DFT results

| Formula | Symmetry | System | expt. | Method | Remark | Result |
|---|---|---|---|---|---|---|
| Sn4Ge2Se3Te3 | P2/m, No. 10 | (001) plane strained biaxially by -1% | - | GGA-PBEsol | - | volume 26.6 Å³/atom |
| Ti2Rh3 | Immm | - | - | PET-MAD-S 1.6 (machine-learned potential) | - | volume 14.7 Å³/atom |
| Ni9AuPb2 | P4/mmm | - | - | PBEsol+DMFT | - | largest lasting moment of a d shell in the paramagnet 0.367 μB; largest instantaneous moment of a d shell 1.030 μB; mass enhancement of the quasiparticles 2.009 |
| ScNb2O6 | P21 | -1% uniaxial strain along [100] | - | GGA-PBEsol | - | density of states within about 0.4 eV of the Fermi level 0.393 states/eV per atom; energy relative to the unstrained cell 0.603 meV/atom; uniaxial stress, positive in tension -1.453 GPa |
| Zn2PtSn | Cmc21, No. 36 | - | - | r²SCAN | - | energy of formation -0.30 eV/atom |
| Ba2FePtN | P4/mmm, No. 123 | at 4 gigapascals | - | LDA | - | net moment 0.00 μB/atom |
| antimony trioxide (Sb2O3) | P21/c, No. 14 | - | Sb2O3 (Fd-3m): volume = 17.17 Å³/atom (diffraction) | optB88-vdW | doubtful: it relaxed to a cell whose proportions differ from the given one's by over 8% | volume 17.1 Å³/atom |
| AlSbSe | P21/m, No. 11 | constrained to the AlAsSe lattice | - | rev-vdW-DF2 | - | shear modulus (Hill average) 12.44 GPa; Young's modulus (Hill average) 33.08 GPa; Poisson's ratio (Hill average) 0.330 |
| La8Ga6AlTl | Fmm2, No. 42 | - | - | r²SCAN | - | density of states within about 0.4 eV of the Fermi level 0.911 states/eV per atom |
| C14H16N2O6 | P-1, No. 2 | - | volume = 9.51 Å³/atom (298 K, diffraction) | rVV10 | - | volume 8.5 Å³/atom |
| Sr2IrRhZn4 | Amm2, No. 38 | constrained to the Ca2IrRhZn4 lattice | - | vdW-DF-cx | - | theoretical band gap 0.00 eV |
| Hf2GaAl3 | R-3m, No. 166 | - | - | HSE03 | - | bulk modulus 123 GPa |
| USi3 | Pm-3m | +0.5% biaxial strain in the (001) plane | unstrained USi3 (Pm-3m): volume = 16.44 Å³/atom (diffraction) | PET-OMat-S (machine-learned potential) | - | volume 16.3 Å³/atom |
| Nb6Mg3Ag | Amm2, No. 38 | constrained to the Nb6AgHg3 lattice | - | r²SCAN | - | mean distance to the nearest neighbour 2.833 Å; mean distance from the Mg site to its 14 nearest neighbours 3.146 Å |
| Ca3Au2Zn2Sb4 | P-3m1 | - | - | OFR2 | - | density of states within about 0.4 eV of the Fermi level 0.122 states/eV per atom |
| Ti2TaW5 | P42/mmc | - | - | PET-MAD-S 1.6 (machine-learned potential) | - | lowest optical phonon at the zone centre (negative if imaginary) 113.9 cm⁻¹ |
| PuGe | Pnma, No. 62 | - | - | GGA-PBEsol | - | net moment 2.91 μB/atom |
| In2B3N5 | I-4m2 | - | - | r²SCAN | doubtful | hole mass (harmonic mean over directions) 0.506 m_e |
| potassium cyanamide (K2CN2) | I4/mmm, No. 139 | - | - | v2-sregTM | - | theoretical band gap 1.91 eV |
| iron monosilicide (FeSi) | Pm-3m, No. 221 | - | - | PBEsol+DMFT | - | largest lasting moment of a d shell in the paramagnet 0.094 μB; largest instantaneous moment of a d shell 1.551 μB; mass enhancement of the quasiparticles 1.292 |
| Sr8RuRhO12 | R-3, No. 148 | - | - | HSE | - | theoretical band gap 1.69 eV |
| Na2Li2MgZnTe4 | Cm | +3.6% uniaxial strain along [010], other dimensions held | - | r2SCAN+rVV10 | - | hole mass (harmonic mean over directions) 0.583 m_e; energy relative to the unstrained cell 5.854 meV/atom; uniaxial stress, positive in tension 1.879 GPa |
| C14H12Cl6Si2 | P-1, No. 2 | at 1 gigapascals | C14H12Cl6Si2 (P-1) at ambient pressure: volume = 13.78 Å³/atom (293 K, diffraction) | rVV10 | doubtful: the cell isn't fully relaxed | volume 12.3 Å³/atom |
| Cd2WVN4 | P-6m2, No. 187 | - | - | revTPSS | - | net moment 0.09 μB/atom |
| TiMoN2 | P63/mmc, No. 194 | - | - | PET-OMat-S (machine-learned potential) | - | lowest optical phonon at the zone centre (negative if imaginary) 129.8 cm⁻¹ |
| Sr2Pd2Al | Fdd2, No. 43 | - | - | rev-vdW-DF2 | - | energy of formation -0.68 eV/atom |
| MgAg2SnTe3Se | Cm, No. 8 | Cm ordering, 50% unlike pairs | - | PET-OMat-S (machine-learned potential) | - | volume 32.8 Å³/atom |
| HgIn4As4S | R3m | - | - | PET-OMAD-S (machine-learned potential) | - | elastic constant C44 20.50 GPa; Poisson's ratio (Hill average) 0.310; longitudinal speed of sound in a polycrystal 3.784 km/s; transverse speed of sound in a polycrystal 1.984 km/s; elastic Debye temperature 218.2 K |
| AuZn | P21/m | - | AuZn (Pm-3m): formation enthalpy = -46.1 kJ/mol, or -0.239 eV/atom (298 K) | LDA | doubtful: it includes the strain energy of another functional's geometry | energy of formation -0.20 eV/atom |
| TiCo7 | P-6m2, No. 187 | - | - | MACE-MPA-0 (machine-learned potential) | - | elastic constant C44 53.27 GPa; Poisson's ratio (Hill average) 0.334; longitudinal speed of sound in a polycrystal 5.637 km/s; transverse speed of sound in a polycrystal 2.817 km/s; elastic Debye temperature 419.3 K |
| hcp krypton | - | at 1.5 gigapascals | Kr (solid, Fm-3m) at ambient pressure: exciton binding energy = 1.5 eV (single crystal, n=1 Frenkel exciton), refractive index = 1.346 (at 546.1 nm, solid at the triple point) | HSE06+BSE | - | binding energy of the lowest direct exciton 1.329 eV; energy of the lowest bright exciton 7.474 eV; refractive index at 589 nm with excitons 1.602 |
| AgCo | P4/mmm, No. 123 | - | - | WC | - | density of states within about 0.2 eV of the Fermi level 1.195 states/eV per atom; mean Fermi velocity 2.819 10⁵ m/s; spin polarisation near the Fermi level -75.89 %; largest spin moment on one atom 1.730 μB |